Calculations on fluorite-type ScH2 (space group Fm-3m) with rev-vdW-DF2 yield a volume of 9.0 Å³ per atom. As measured, it has a volume of 9.12 Å³/atom (diffraction).
Calculations on columbite TiO2 with DFT-PBE yield a formation energy of -3.04 eV per atom. Experimentally, TiO2 (tetragonal (γ)) has a formation enthalpy of -944 kJ/mol (298 K).
With r2SCAN+D3(BJ), we obtain for ordered InTe0.5Se0.5 (space group P-6m2, no. 187) (+1.5% equibiaxial strain in (0001)) a strain normal to the (0001) plane of -1.024 %.
With DFT-r2SCAN, we obtain for ordered Mg0.25Zn0.75O (space group P4/mmm, no. 123) a formation energy of -1.89 eV per atom.